{"formula": "ordered GaTe0.5Se0.5", "sg": "P3m1, #156", "case": "2 GPa", "xc": "r2SCAN+D3(BJ)", "unit cell dimension a [Å]": 3.873, "c-axis lattice parameter [Å]": 31.72, "mass per unit volume [g/cm³]": 5.576, "average distance from each atom to its closest neighbor [Å]": 2.474, "smallest first-neighbour distance of selenium [Å]": 2.484, "d_max from Se to its first coordination shell [Å]": 2.487}
{"formula": "delta-MoN", "sg": "P63mc, #186", "xc": "DFT-PBE", "unit cell dimension a [Å]": 5.753, "c-axis lattice parameter [Å]": 5.661, "mass per unit volume [g/cm³]": 9.002, "average distance from each atom to its closest neighbor [Å]": 2.148, "smallest first-neighbour distance of nitrogen [Å]": 2.132, "d_max from N to its first coordination shell [Å]": 2.229, "experimental value": "a = 5.725, c = 5.608 Å (hexagonal, N superlattice); MoN (hexagonal): density = 9.2 g/cm³ (298 K)"}
{"formula": "Ti-Mn compound TiMn2", "sg": "P63/mmc, #194", "xc": "DFT-PBE", "unit cell dimension a [Å]": 4.737, "c-axis lattice parameter [Å]": 7.833, "mass per unit volume [g/cm³]": 6.884, "average distance from each atom to its closest neighbor [Å]": 2.473, "smallest first-neighbour distance of manganese [Å]": 2.288, "d_max from Mn to its first coordination shell [Å]": 2.448, "experimental value": "a = 4.82, c = 7.915 Å (diffraction)"}
{"formula": "AlCl3 (aluminum chloride)", "sg": "C2/m, #12", "case": "1 GPa", "xc": "PBE+D3(BJ)", "unit cell dimension a [Å]": 5.886, "b lattice parameter [Å]": 10.19, "c-axis lattice parameter [Å]": 6.009, "mass per unit volume [g/cm³]": 2.594, "average distance from each atom to its closest neighbor [Å]": 2.320, "smallest first-neighbour distance of aluminum [Å]": 2.320, "experimental value": "AlCl3 (C2/m): a = 5.914, b = 10.234, c = 6.148 Å (diffraction structure refinement, on the paper's own axes); AlCl3 (C2/m) at ambient pressure: density = 2.44 g/cm³ (given as relative density)"}